Computed values

formula & space group & system & theory & remark & maximum zone-center phonon frequency (no LO-TO splitting) [cm^-1] & lab value \\
\hline
rhombohedral Al2Ni3P & R-3m, #166 & - & PET-OMat-S (machine-learned potential) & without LO-TO splitting & 471 & - \\
trigonal Ag2CuSn & P3m1, #156 & - & PET-MAD-S 1.6 (machine-learned potential) & without LO-TO splitting & 192 & - \\
α-cristobalite SiO2 & P41212 & +1% biaxial strain in the (100) plane & PBEsol & without LO-TO splitting & 1194 & unstrained SiO2 (P41212): highest zone-centre phonon = 1196 cm⁻¹ (powder, infrared spectroscopy) \\
trigonal SnSi2Ge3 & P3m1, #156 & -0.5% uniaxial strain along [0001] & SevenNet-l3i5 (machine-learned potential) & without LO-TO splitting & 333 & - \\